Calculated properties

monoclinic ordered In0.875Al0.125N (Pm) was studied in PET-OMAD-S (machine-learned potential), where its shear modulus (Hill average) equals 54.96 GPa, its Young's modulus (Hill average) equals 145.6 GPa, its Poisson's ratio (Hill average) equals 0.324, its Vickers hardness (empirical estimate) equals 8.299 GPa, its longitudinal speed of sound in a polycrystal equals 5.662 km/s and its transverse speed of sound in a polycrystal equals 2.886 km/s.

perovskite-type Rh3ScB was studied in GGA-PBE, where its shear modulus (Hill average) equals 98.62 GPa, its Young's modulus (Hill average) equals 253.7 GPa, its elastic constant C11 equals 390.5 GPa, its elastic constant C12 equals 101.7 GPa, its elastic constant C44 equals 76.07 GPa and its Poisson's ratio (Hill average) equals 0.286.

monoclinic Nb3AsP2 (Cm) (Cm configuration, 42% heteroatomic pairs) was studied in PET-OMAD-S (machine-learned potential), where its shear modulus (Hill average) equals 88.10 GPa, its Young's modulus (Hill average) equals 225.4 GPa, its Poisson's ratio (Hill average) equals 0.279, its longitudinal speed of sound in a polycrystal equals 6.348 km/s, its transverse speed of sound in a polycrystal equals 3.513 km/s and its elastic Debye temperature equals 461.3 K.

Within rev-vdW-DF2, Ti2SSe3 (P3m1) is found to have a shear modulus (Hill average) of 17.65 GPa, a Young's modulus (Hill average) of 46.36 GPa, an elastic constant C11 of 128.7 GPa, an elastic constant C12 of 43.56 GPa, an elastic constant C13 of 15.74 GPa and an elastic constant C33 of 38.86 GPa.

NbP4 (P4/mmm) was studied in MACE-MPA-0 (machine-learned potential), where its shear modulus (Hill average) equals 64.97 GPa, its Young's modulus (Hill average) equals 167.2 GPa, its highest zone-centre vibration of the computed cell equals 419.9 cm⁻¹, its Poisson's ratio (Hill average) equals 0.287, its longitudinal speed of sound in a polycrystal equals 7.062 km/s and its transverse speed of sound in a polycrystal equals 3.863 km/s.

Within GFN1-xTB (tight binding), Ga7AlP2As6 (R3) is found to have a shear modulus (Hill average) of 35.16 GPa, a Young's modulus (Hill average) of 87.77 GPa, an elastic constant C11 of 107.5 GPa, an elastic constant C12 of 39.36 GPa, an elastic constant C13 of 32.69 GPa and an elastic constant C33 of 99.37 GPa.

Within rev-vdW-DF2, Janus SnSSe (P3m1) is found to have a shear modulus (Hill average) of 19.25 GPa, a Young's modulus (Hill average) of 48.44 GPa, an elastic constant C11 of 103.4 GPa, an elastic constant C12 of 29.39 GPa and an elastic constant C13 of 16.98 GPa.

Within GGA-PBE, tetragonal ordered Mg0.8Zn0.2S (I4/m) is found to have a shear modulus (Hill average) of 49.81 GPa, a Young's modulus (Hill average) of 122.8 GPa, an elastic constant C11 of 139.1 GPa, an elastic constant C12 of 45.10 GPa and an elastic constant C13 of 45.67 GPa.

Within EAM (force field), B2 CoTi (Pm-3m) is found to have a shear modulus (Hill average) of 29.98 GPa, a Young's modulus (Hill average) of 83.49 GPa, an elastic constant C11 of 132.6 GPa, an elastic constant C12 of 127.3 GPa, an elastic constant C44 of 87.65 GPa and a Poisson's ratio (Hill average) of 0.392. Experiment gives it a shear modulus of 54 GPa, a Young's modulus of 143 GPa, a C11 of 203 GPa (rectangular parallelepiped resonance), a C12 of 129 GPa (rectangular parallelepiped resonance) and a C44 of 68 GPa (rectangular parallelepiped resonance).

HfSi3C2Ge2 (Pmm2) was studied in PET-MAD-S 1.6 (machine-learned potential), where its shear modulus (Hill average) equals 38.52 GPa and its Young's modulus (Hill average) equals 104.2 GPa.

Within SevenNet-l3i5+D3(BJ) (machine-learned potential), trigonal ordered Ga0.5Al0.5P (P3m1) is found to have a shear modulus (Hill average) of 40.56 GPa, a Young's modulus (Hill average) of 105.4 GPa, an elastic constant C11 of 144.4 GPa, an elastic constant C12 of 62.65 GPa, an elastic constant C13 of 49.28 GPa and an elastic constant C33 of 176.5 GPa.

Within PET-OMat-S (machine-learned potential), tetragonal SnGaMnCr3 (P4mm) is found to have a shear modulus (Hill average) of 55.03 GPa, a Young's modulus (Hill average) of 147.2 GPa, an elastic constant C11 of 256.4 GPa, an elastic constant C12 of 124.6 GPa, an elastic constant C13 of 132.1 GPa and an elastic constant C33 of 145.7 GPa.

Within PET-OMat-S (machine-learned potential), orthorhombic Nb3WO8 (Pmmm) is found to have a shear modulus (Hill average) of 86.76 GPa, a Young's modulus (Hill average) of 231.2 GPa, a Poisson's ratio (Hill average) of 0.332, a longitudinal speed of sound in a polycrystal of 7.211 km/s, a transverse speed of sound in a polycrystal of 3.615 km/s and an elastic Debye temperature of 522.8 K.

orthorhombic ordered LaAl1.5In0.5 (Pmm2) was studied in PET-OMat-S (machine-learned potential), where its shear modulus (Hill average) equals 34.95 GPa and its Young's modulus (Hill average) equals 85.86 GPa.

cubic HfSrO3 was studied in r²SCAN, where its shear modulus (Hill average) equals 109.8 GPa, its Young's modulus (Hill average) equals 273.8 GPa, its elastic constant C11 equals 376.6 GPa, its elastic constant C12 equals 81.83 GPa and its elastic constant C44 equals 90.04 GPa. As measured, HfSrO3 (orthorhombic perovskite, Pnma) has a shear modulus of 87.9 GPa (ceramic, 298 K, 91% dense, ultrasonic pulse-echo). As measured, HfSrO3 (perovskite, Pnma) has a Young's modulus of 194 GPa.

rhombohedral ordered PbS0.5Se0.5 (R-3m) was studied in PET-OMat-S (machine-learned potential), where its shear modulus (Hill average) equals 24.32 GPa, its Young's modulus (Hill average) equals 62.44 GPa, its elastic constant C11 equals 79.46 GPa, its elastic constant C12 equals 27.16 GPa, its elastic constant C13 equals 38.28 GPa and its elastic constant C33 equals 66.81 GPa.

Within PET-OMat-S (machine-learned potential), orthorhombic Mn6PtFe (Cmcm) is found to have a shear modulus (Hill average) of 78.02 GPa, a Young's modulus (Hill average) of 193.0 GPa, a Poisson's ratio (Hill average) of 0.237, a longitudinal speed of sound in a polycrystal of 4.782 km/s, a transverse speed of sound in a polycrystal of 2.807 km/s and an elastic Debye temperature of 402.8 K.

Within GGA-PBE, zinc-blende SiGe (F-43m) is found to have a shear modulus (Hill average) of 55.28 GPa, a Young's modulus (Hill average) of 133.0 GPa, an elastic constant C11 of 130.3 GPa, an elastic constant C12 of 46.75 GPa and an elastic constant C44 of 66.70 GPa.

stishovite (SiO2) was studied in PET-OMat-S (machine-learned potential), where its shear modulus (Hill average) equals 195.9 GPa, its Young's modulus (Hill average) equals 471.7 GPa, its elastic constant C11 equals 371.6 GPa, its elastic constant C12 equals 166.8 GPa, its elastic constant C13 equals 178.7 GPa and its elastic constant C33 equals 687.7 GPa. Measurements on SiO2 (P42/mnm) find a shear modulus of 220 GPa (ultrasonic sound velocities), a Young's modulus of 536.2 GPa (stishovite), a C11 of 455 GPa (single crystal, Brillouin scattering), a C12 of 211 GPa (stishovite (rutile structure), 298 K), a C13 of 203 GPa (stishovite (rutile structure), 298 K) and a C33 of 776 GPa (stishovite (rutile structure), 298 K).

fcc Y was studied in MACE-MPA-0 (machine-learned potential), where its shear modulus (Hill average) equals 21.81 GPa, its Young's modulus (Hill average) equals 55.78 GPa, its elastic constant C11 equals 57.32 GPa, its elastic constant C12 equals 34.31 GPa and its elastic constant C44 equals 33.43 GPa. In the lab, Y (P63/mmc) shows a shear modulus of 25.6 GPa (298 K) and a Young's modulus of 63.5 GPa (CRC handbook value).

Within LDA, alpha-GeSe (Pnma) is found to have a shear modulus (Hill average) of 24.91 GPa, a Young's modulus (Hill average) of 61.96 GPa and a Poisson's ratio (Hill average) of 0.243.

Within SevenNet-l3i5 (machine-learned potential), trigonal ordered Hg0.5Zn0.5S (P3m1) is found to have a shear modulus (Hill average) of 18.78 GPa, a Young's modulus (Hill average) of 50.73 GPa, an elastic constant C11 of 77.40 GPa, an elastic constant C12 of 45.64 GPa, an elastic constant C13 of 39.26 GPa and an elastic constant C33 of 109.8 GPa.

Within GFN1-xTB (tight binding), hexagonal GaP is found to have a shear modulus (Hill average) of 39.14 GPa, a Young's modulus (Hill average) of 98.77 GPa, an energy relative to the Pa-3 structure of -162.0 meV/atom, a Poisson's ratio (Hill average) of 0.262, a Vickers hardness (empirical estimate) of 5.910 GPa and a longitudinal speed of sound in a polycrystal of 5.717 km/s. Measurements on GaP (F-43m) find a shear modulus of 55.3 GPa (isotropic average of measured elastic constants), a Young's modulus of 140 GPa, a Poisson's ratio of 0.31 (single crystal), a Knoop hardness of 9.45 GPa (25 g load, varies by ±1550 MPa with indenter orientation) and a longitudinal speed of sound of 6.32 km/s (298 K).

NaMgSb (P4/nmm) was studied in GGA-PBEsol, where its shear modulus (Hill average) equals 16.26 GPa, its Young's modulus (Hill average) equals 41.04 GPa, its elastic constant C11 equals 64.67 GPa, its elastic constant C12 equals 6.51 GPa and its elastic constant C13 equals 15.73 GPa.

TaVO4 (Pmmm) was studied in PET-OMat-S (machine-learned potential), where its shear modulus (Hill average) equals 79.03 GPa, its Young's modulus (Hill average) equals 209.0 GPa, its Poisson's ratio (Hill average) equals 0.323, its longitudinal speed of sound in a polycrystal equals 6.538 km/s, its transverse speed of sound in a polycrystal equals 3.347 km/s and its elastic Debye temperature equals 493.0 K.

Within RPBE, cubic ordered In0.25Ga0.75As (P-43m) (remark: doubtful) is found to have a shear modulus (Hill average) of 27.77 GPa, a Young's modulus (Hill average) of 70.59 GPa, an elastic constant C11 of 78.58 GPa, an elastic constant C12 of 37.86 GPa, an elastic constant C44 of 34.18 GPa and a Poisson's ratio (Hill average) of 0.271.

Within SevenNet-0+D3(BJ) (machine-learned potential), In4S3Se3 (P2/m) is found to have a shear modulus (Hill average) of 11.42 GPa, a Young's modulus (Hill average) of 31.21 GPa and a Poisson's ratio (Hill average) of 0.367.

Within SevenNet-0+D3(BJ) (machine-learned potential), rhombohedral ordered ScCl1.5Br1.5 (R3) is found to have a shear modulus (Hill average) of 7.11 GPa, a Young's modulus (Hill average) of 17.72 GPa, an elastic constant C11 of 34.17 GPa, an elastic constant C12 of 10.77 GPa, an elastic constant C13 of 1.72 GPa and an elastic constant C33 of 17.08 GPa.

orthorhombic CoFeMn2 (Pmm2) was studied in MEAM (force field), where its shear modulus (Hill average) equals 50.35 GPa, its Young's modulus (Hill average) equals 137.4 GPa, its Poisson's ratio (Hill average) equals 0.364, its longitudinal speed of sound in a polycrystal equals 5.458 km/s, its transverse speed of sound in a polycrystal equals 2.520 km/s and its elastic Debye temperature equals 371.6 K.

Within r2SCAN+SOC, rhombohedral Al4P2AsSb (R3m) is found to have a shear modulus (Hill average) of 43.78 GPa, a Young's modulus (Hill average) of 110.0 GPa, an elastic constant C11 of 140.5 GPa, an elastic constant C12 of 44.93 GPa and an elastic constant C13 of 37.53 GPa.

hexagonal MoZrS4 (P-6m2) was studied in GFN1-xTB (tight binding) (remark: doubtful: it relaxed to a cell whose proportions differ from the given one's by over 8%), where its shear modulus (Hill average) equals 20.31 GPa, its Young's modulus (Hill average) equals 54.05 GPa, its elastic constant C11 equals 128.1 GPa, its elastic constant C12 equals 54.86 GPa and its elastic constant C13 equals 17.00 GPa.

Within PET-OMAD-S+D3(BJ) (machine-learned potential), tetragonal AlGa2P3 (I-4m2) (constrained to the Ga2AlAs3 lattice) is found to have a shear modulus (Hill average) of 42.12 GPa, a Young's modulus (Hill average) of 98.84 GPa, an elastic constant C11 of 113.1 GPa, an elastic constant C12 of 8.00 GPa, an elastic constant C13 of 30.09 GPa and an elastic constant C33 of 91.44 GPa.